Task: estimate the GGA-PBEsol result for LaNiBN in No. 129 (+1.6% (110) biaxial strain).
Answer: density of states within about 0.2 eV of the Fermi level 0.443 states/eV per atom, energy relative to the unstrained cell 5.776 meV/atom and mean in-plane stress, positive in tension 4.614 GPa

Task: estimate the HSE06@PBE result for InGa3Se2S2 in P3m1 (+3.6% biaxial strain in the (10-10) plane, other dimensions held).
Answer: theoretical band gap 1.3 eV

Task: estimate the TPSS result for LaBiFe2O6 in No. 146.
Answer: mean electron mass 2.07 electron masses

Task: estimate the GGA-PBEsol result for LaZnFeO4 in No. 160.
Answer: density 5.725 g/cm³, mean distance to the nearest neighbour 1.953 Å, lattice constant a 3.740 Å, lattice constant c 23.28 Å and mean distance from the La site to its 6 nearest neighbours 2.384 Å

Task: estimate the LAK result for Cr4S3Se3 in R3 (+1.6% uniaxial strain along [0001], other dimensions held).
Answer: net moment 0.0 μB per atom

Task: estimate the GGA-PBE result for Ag3Bi2SbS6 in P-3m1 (at 3 GPa).
Answer: change in volume -4.255 %

Task: estimate the GGA-PBEsol result for CsRbPtI6 in No. 216 (remark: doubtful).
Answer: hole mass (harmonic mean over directions) 0.741 m_e

Q: What does GGA-PBE give for a two-dimensional crystal of TiSnF8 (under an in-plane biaxial strain of -2%)?
A: The electron affinity is 6.7 eV.

Q: What does GGA-PBEsol give for FePdB2 in Amm2?
A: The density of states within about 0.2 eV of the Fermi level is 0.409 states/eV per atom, the mean Fermi velocity is 3.576 10⁵ m/s, the spin polarisation near the Fermi level is -16.62 % and the largest spin moment on one atom is 1.516 μB.

Q: What does PET-OMat-S (machine-learned potential) give for MoRu2Ir2Al4 in P3m1 (remark: without LO-TO splitting)?
A: The top optical phonon is 333 cm⁻¹.

Task: estimate the r²SCAN result for SrB6 in No. 221 (remark: without LO-TO splitting).
Answer: top optical phonon 1211 cm⁻¹

Task: estimate the GGA-PBE result for Sr2AlNbO6 in No. 123 (+0.8% (001) biaxial strain).
Answer: theoretical band gap 0.6 eV

Q: What does PET-OMat-S (machine-learned potential) give for Mo2Ni3Ag3 in No. 6 (strained +4.5% in shear between [010] and [100])?
A: The energy relative to the unstrained cell is 4.723 meV/atom and the shear stress is 2.326 GPa.

Q: What does r²SCAN give for ScBi2FeO6 in C2/m (remark: doubtful: it includes the strain energy of another functional's geometry)?
A: The energy of formation is -1.8 eV per atom.

Task: estimate the MACE-MPA-0 (machine-learned potential) result for ReTcB4 in No. 12 (+1.5% (001) biaxial strain).
Answer: volume 9 Å³ per atom

Q: What does PET-MAD-S 1.6 (machine-learned potential) give for AgCuS in Cmcm (+2.25% biaxial strain in the (100) plane)?
A: The volume is 18 Å³ per atom.
Experimentally, unstrained AgCuS (Cmcm) has a volume of 18.00 Å³/atom (diffraction).

Q: What does PBE+D3(BJ) give for bcc Li (relaxed from I-43d)?
A: The density of states within about 0.4 eV of the Fermi level is 0.450 states/eV per atom and the energy relative to the bcc structure is 0.25 meV/atom.

Task: estimate the PBE+D3(BJ) result for Sn3CuO4 in No. 99.
Answer: lattice constant a 5.411 Å, lattice constant c 4.636 Å, density 5.918 g/cm³, mean distance to the nearest neighbour 2.065 Å, shortest distance from Cu to its first shell of neighbours 1.961 Å and longest distance from Cu to its first shell of neighbours 1.961 Å

Task: estimate the PBE0@PBE result for GeSi5 in No. 8.
Answer: theoretical band gap 1.5 eV

Q: What does WC give for Pb3S2Se in No. 164 (-3% biaxial strain parallel to (0001), zero out-of-plane strain)?
A: The theoretical band gap is 0.0 eV.

Task: estimate the GGA-PBE result for Mg3Ni3As4 in No. 215 (remark: doubtful).
Answer: density of states within about 0.2 eV of the Fermi level 0.523 states/eV per atom

Q: What does r²SCAN give for Ga6P5As in No. 156 (strained +6.75% in shear between [0001] and [1-100])?
A: The lowest optical phonon at the zone centre (negative if imaginary) is 46.70 cm⁻¹, the mean electronic relative permittivity is 9.560 and the long-wavelength refractive index (mean over directions) is 3.092.

Task: estimate the GGA-PBEsol result for Ca2MgCdN2I2 in No. 35.
Answer: lattice constant a 7.624 Å, lattice constant b 7.979 Å, lattice constant c 6.695 Å, density 4.067 g/cm³ and mean distance to the nearest neighbour 2.344 Å

Task: estimate the GGA-PBEsol result for ZrTaSi4 in F222.
Answer: theoretical band gap 0.0 eV

Q: What does GGA-PBEsol give for ScY2Al3N6 in No. 156?
A: The energy of formation is -1.4 eV per atom.

Q: What does PET-MAD-S 1.6 (machine-learned potential) give for ordered In0.8Al0.2As in No. 160?
A: The energy of formation is -0.4 eV per atom.

Q: What does r²SCAN give for GaAl3N4 in Pmm2?
A: The theoretical band gap is 3.8 eV.
When Al0.75Ga0.25N (alloy, wurtzite, P63mc) is measured, the band gap is 5.25 eV (film, 300 K, deep-UV photoluminescence).

Task: estimate the DFT-LDA result for Ti3HfCN3 in No. 38 (+2.25% biaxial strain parallel to (100), zero out-of-plane strain).
Answer: density of states within about 0.2 eV of the Fermi level 0.392 states/eV per atom

Task: estimate the PBE+D3 result for trigonal Mg3Sb2.
Answer: lowest optical phonon at the zone centre (negative if imaginary) 74.10 cm⁻¹

Task: estimate the PET-OMAD-S (machine-learned potential) result for Sc3RuIr2P3 in Amm2 (-2% biaxial strain in the (010) plane).
Answer: energy relative to the unstrained cell 13.04 meV/atom and mean in-plane stress, positive in tension -7.281 GPa

Q: What does GGA-PBEsol give for ZrMg in No. 123 (with the lattice vectors of PdMg)?
A: The mean distance to the nearest neighbour is 2.727 Å and the mean distance from the Zr site to its 14 nearest neighbours is 2.906 Å.

Task: estimate the rigid-ion Morse (force field) result for SrZrO3 in No. 38 (remark: doubtful).
Answer: volume 14 Å³ per atom
Experimentally, SrZrO3 (Pnma) has a volume of 13.79 Å³/atom (diffraction).